Computed values

crystal & symmetry & case & experiment & theory & remark & result \\
\hline
BaTiF6 & R-3 & - & - & DFT (PBE) & doubtful & c 15.67 Å \\
In4Sn & C2/m & -1.5% biaxial strain in the (001) plane & - & DFT (PBE) & doubtful & c 13.89 Å; longest In bond length in the first coordination shell 3.605 Å; strain along the (001) plane normal 1.504 % \\
beta-quartz SiO2 & - & +2.4% biaxial strain in the (10-10) plane & unstrained SiO2 (high quartz (hexagonal, called α in source), P6222): density = 2.533 g/cm³ (high-temperature form); unstrained SiO2 (β-quartz, P6222): a = 4.999, c = 5.459 Å & r2SCAN meta-GGA & - & c 5.677 Å; density ρ 2.379 g/cm³; mean nearest-neighbour distance 1.617 Å; shortest center-to-vertex distance in the O coordination polyhedron 1.615 Å; longest O bond length in the first coordination shell 1.625 Å; strain along the (10-10) plane normal -2.490 % \\
Hf2Zr3O10 & R-3m & +3% biaxial strain in the (11-20) plane & - & DFT (PBE) & - & c 45.49 Å; density ρ 7.660 g/cm³; mean nearest-neighbour distance 2.203 Å; shortest center-to-vertex distance in the O coordination polyhedron 2.196 Å; longest O bond length in the first coordination shell 2.296 Å; strain along the (11-20) plane normal -2.564 % \\
Sr2ZrNbO6 & I4/m & +2.4% biaxial strain in the (100) plane & - & DFT (PBE) & - & c 8.485 Å; density ρ 5.343 g/cm³; mean nearest-neighbour distance 2.183 Å; shortest center-to-vertex distance in the O coordination polyhedron 2.035 Å; longest O bond length in the first coordination shell 2.158 Å; strain along the (100) plane normal -1.937 % \\
Mn3Fe3Sn2 & P-6m2 & +3% biaxial strain in the (0001) plane & - & DFT (PBE) & doubtful: the cell may not be fully relaxed & c 4.281 Å; density ρ 8.017 g/cm³; mean nearest-neighbour distance 2.597 Å; shortest center-to-vertex distance in the Sn coordination polyhedron 2.742 Å; longest Sn bond length in the first coordination shell 2.829 Å; strain along the (0001) plane normal 0.195 % \\
Sr2SnTiO6 & Amm2 & - & - & DFT (PBE) & doubtful & c 5.754 Å; average Sn-site bond length (6 nearest neighbors) 2.042 Å \\
CuAg7O4 & R-3m & +1% biaxial strain in the (10-10) plane & - & DFT (PBE) & - & c 15.26 Å; density ρ 6.845 g/cm³; mean nearest-neighbour distance 2.026 Å; shortest center-to-vertex distance in the Ag coordination polyhedron 2.061 Å; longest Ag bond length in the first coordination shell 2.135 Å; strain along the (10-10) plane normal -1.755 % \\
Li2ZnSnS4 & I-42m & +0.75% uniaxial strain along [100] & unstrained Li2ZnSnS4 (phase not stated): density = 3.173 g/cm³ (calculated from X-ray cell) & DFT (PBE) & - & c 11.54 Å; density ρ 3.124 g/cm³; mean nearest-neighbour distance 2.396 Å; shortest center-to-vertex distance in the Sn coordination polyhedron 2.437 Å; longest Sn bond length in the first coordination shell 2.437 Å; avg. transverse strain εT -0.318 % \\
Hf2PtNiSn2 & R3m & - & - & DFT (PBEsol) & doubtful & c 21.40 Å \\
CuZnSSe & P3m1 & -2% biaxial strain in the (10-10) plane & - & DFT (PBE) & - & c 6.404 Å; density ρ 4.933 g/cm³; mean nearest-neighbour distance 2.316 Å; shortest center-to-vertex distance in the S coordination polyhedron 2.279 Å; longest S bond length in the first coordination shell 2.342 Å; strain along the (10-10) plane normal 2.240 % \\
Li4NH & I4_1/a & -2% biaxial strain in the (100) plane & unstrained Li4NH (I41/a): a = 4.877, c = 9.877 Å (293 K, diffraction) & DFT (PBEsol) & - & c 9.616 Å; density ρ 1.274 g/cm³; mean nearest-neighbour distance 1.938 Å; shortest center-to-vertex distance in the Li coordination polyhedron 1.906 Å; longest Li bond length in the first coordination shell 2.181 Å \\